At the WC level, rhombohedral Mn3Cu3Se8 in R-3m, rhombohedral (magnetic configuration: parallel) shows a maximum local spin moment of 3.149 Bohr magnetons.
At the PBEsol+U level, cubic In2MnZnF6 in Fm-3m, cubic (-3% strain along [110], no Poisson relaxation) shows a maximum local spin moment of 4.205 Bohr magnetons, an E_strained − E_unstrained of 5.243 meV/atom and a stress along the uniaxial loading direction (positive for tension) of -3.611 GPa.
According to GGA-PBEsol, cubic Sr2LuFeO6 in Fm-3m, cubic (+2% (001) biaxial strain, out-of-plane dimension fixed) (remark: not the ground state) has a maximum local spin moment of 2.358 Bohr magnetons, an E_strained − E_unstrained of 10.57 meV/atom and a mean in-plane stress σ∥ (positive = tensile) of 6.841 GPa.
According to PBEsol+SOC, rhombohedral GdAlH6 in R-3m, rhombohedral (using the PrAlH6 cell parameters) has a maximum local spin moment of 6.724 Bohr magnetons and a magnitude of the largest atomic orbital magnetic moment of 0.031 Bohr magnetons.
According to DSH, orthorhombic MgVO3 in Cmcm, orthorhombic ((010) biaxial strain, ε = -1%) has a maximum local spin moment of 1.070 Bohr magnetons and a median photon energy of the optical transitions of 13.60 eV.
According to r²SCAN, orthorhombic Mn4SSe2Te in Pmm2, orthorhombic (at 2 GPa) has a maximum local spin moment of 4.484 Bohr magnetons.
At the HSE06 level, hexagonal RbTiBr3 in P6_3/mmc, hexagonal (-2.4% (11-20) biaxial strain, out-of-plane dimension fixed) (remark: doubtful: the k-mesh, or the interpolation on it, may be too coarse) shows a maximum local spin moment of 0.755 Bohr magnetons.
At the HSE12 level, double perovskite Ba2LuRuO6 (Fm-3m starting geometry) shows a maximum local spin moment of 2.194 Bohr magnetons. Experimentally, it has an ordered moment of 2.06 μB (powder, for Ru, neutron diffraction).
According to PBEsol+U, monoclinic K6Fe2O5 in Cm, monoclinic (uniaxial [001] strain of -0.8%) (remark: doubtful: the result may owe much to the strain of another method's geometry) has a maximum local spin moment of 3.582 Bohr magnetons.
According to HSE06, hexagonal VSe in P6_3/mmc, hexagonal (uniaxial [1-100] strain of +2.4%) (remark: not the ground state) has a maximum local spin moment of 2.736 Bohr magnetons.
At the MS-PBEl level, cubic LaFe7O12 in Im-3, cubic shows a maximum local spin moment of 2.742 Bohr magnetons.
According to r²SCAN+SOC, trigonal SrRuTeO6 in P312, trigonal has a maximum local spin moment of 1.522 Bohr magnetons and a magnitude of the largest atomic orbital magnetic moment of 0.030 Bohr magnetons.
According to r²SCAN+rVV10, tetragonal Pb4MnSe2Te3 in I4mm, tetragonal ((001) biaxial strain, ε = -2.4%) (remark: not the ground state) has a maximum local spin moment of 4.580 Bohr magnetons, an E_strained − E_unstrained of 14.79 meV/atom and a mean in-plane stress σ∥ (positive = tensile) of -3.380 GPa.
According to r²SCAN, H4Pb2CuO4I2 in P4mm has a maximum local spin moment of 0.655 Bohr magnetons and a median photon energy of the optical transitions of 6.209 eV.
At the r²SCAN level, rhombohedral SrFeBi2O6 in R3, rhombohedral shows a maximum local spin moment of 4.038 Bohr magnetons.
At the LC-ωPBE level, monoclinic Ca2CuF8 in C2/m, monoclinic ((010) biaxial strain, ε = +3%) shows a maximum local spin moment of 0.542 Bohr magnetons.
At the WC level, rhombohedral K2MnGeF6 in R-3, rhombohedral ((0001) biaxial strain, ε = -1%) shows a maximum local spin moment of 4.549 Bohr magnetons.
At the r²SCAN50 level, rhombohedral MgNiSn2O6 in R3, rhombohedral (AFM, alternating (10-10) planes) shows a maximum local spin moment of 1.843 Bohr magnetons and a ΔE relative to the ferromagnetic (FM) start of 0.83 meV per Ni atom.
At the r²SCAN+D3(BJ) level, triclinic C12H12Br2Cl2CuN2 in P-1, triclinic ((001) biaxial strain, ε = +3%) shows a maximum local spin moment of 0.542 Bohr magnetons.
According to SCAN0, CsCrSb2S7 in C2 (spins up-up-down) has a maximum local spin moment of 2.978 Bohr magnetons.
At the GGA-PBEsol level, tetragonal Li2MnGeSe4 in I-42m, tetragonal (magnetic ordering: 120° spiral) shows a maximum local spin moment of 4.038 Bohr magnetons and an energy relative to the solution from a ferromagnetic initial guess of -17.59 meV per Mn atom.
According to GAM, monoclinic LuCoF5 in C2/c, monoclinic has a maximum local spin moment of 2.723 Bohr magnetons.
According to r²SCAN, Mg2Mn2S3Se in C2/m has a maximum local spin moment of 4.222 Bohr magnetons.
According to GAM, trigonal Eu2H3Cl in P-3m1, trigonal ((0001) biaxial strain, ε = +1.6%) has a maximum local spin moment of 6.764 Bohr magnetons, an E_strained − E_unstrained of 2.003 meV/atom and a mean in-plane stress σ∥ (positive = tensile) of 1.373 GPa.